CePtGe2 (Immm) | DFT (r2SCAN) | states at Fermi level with spin-orbit coupling 0.55 per eV per atom
C6H4O2NCl (P-1) | r2SCAN+rVV10 | electrons per atom (filled shells, N 2p) 3.5 | band centre from the valence band top (filled shells, N 2p) -3.89 eV | electrons per atom (filled shells, Cl 3p) 5.0 | band centre from the valence band top (filled shells, Cl 3p) -2.56 eV
NaPO3-I | DFT (r2SCAN) | volume 13.3 Å³ per atom; vs expt.: volume = 13.46 Å³/atom (diffraction)
TiAt2Br (Amm2) | r2SCAN+rVV10 shifted to the HSE06 gap | refractive index at 589 nm (along a) 3.44 | refractive index at 589 nm (along b) 2.60 | refractive index at 589 nm (along c) 2.72
NaPbScF6 (P-31c) | r2SCAN shifted to the HSE06 gap + spin-orbit coupling | refractive index at 589 nm (across c) 1.59 | refractive index at 589 nm (along c) 1.58
Na2AgBr2Cl (I4/mmm) | r2SCAN+rVV10 | calculated band gap 2.71 eV
Na3Sr (Immm) | DFT (r2SCAN) (remark: metallic, and in good metals electrons carry most of the heat) | bulk over shear modulus 1.97 | longitudinal sound speed 3.15 km/s | transverse sound speed 1.73 km/s | mean sound speed 1.93 km/s | Debye temperature 164 K | minimum lattice thermal conductivity 0.30 W/(m K)
ScUCl6 (C2/m) | hybrid DFT (HSE06) | calculated band gap 2.00 eV